Q: What does PBEsol+D3(BJ) give for Na₃LiO₂ (Pn3̄m, #224)?
A: The calculated band gap is 2.58 eV.

Task: estimate the WC result for the (110) facet of YScN₂ (P4/mmm, #123) (d_slab = 16.6 Å).
Answer: calculated band gap 0.00 eV

Q: What does DFT-r2SCAN give for Na₃Li₂ReO₆ (C2, #5)?
A: The calculated band gap is 2.54 eV.

Task: estimate the DFT (LDA) result for B₃P₂As (I4̄m2, #119).
Answer: calculated band gap 1.01 eV

Task: estimate the DFT-PBEsol result for the (112̄0) facet of Re₃N (P6̄m2, #187) (d_slab = 8.4 Å).
Answer: calculated band gap 0.00 eV

Q: What does HSE06@PBE give for an atomically thin sheet of Al₂SeS (P6₃mc, #186) (N = 3 layers)?
A: The calculated band gap is 2.20 eV.

Q: What does PBE0@PBE give for a sheet of BiSb3Se2Te4 (Cm) (2 layers)?
A: The calculated band gap is 1.08 eV.

Task: estimate the PBE0@PBE result for the (112̄0) facet of Ga₃PAs₂ (P3m1, #156) (d_slab = 3.9 Å).
Answer: calculated band gap 3.05 eV

When bulk AuGa (Pnma) is measured, the band gap is 0 eV (a metal, no gap).
Q: What does DFT-PBE give for the (100) facet of AuGa (Pnma, #62) (d_slab = 12.4 Å)?
A: The calculated band gap is 0.00 eV.

Experiment gives BN (R3m) an optical gap of 5.95 eV (3-layer polytype, 8 K, micro-photoluminescence).
Q: What does DFT (LDA) give for r-BN (R3m)?
A: The calculated band gap is 3.91 eV.

Measurements on GaAlO3 (alloy, R-3c) find a band gap of 6.45 eV (film, XPS energy-loss onset).
Task: estimate the HSE06@PBE result for monoclinic GaAlO₃.
Answer: calculated band gap 5.04 eV

When SiO2 (P3121) is measured, the band gap is 9.0 eV (quartz, approximate).
Q: What does PBE0@PBE give for alpha-quartz SiO2 (P3121)?
A: The calculated band gap is 8.44 eV.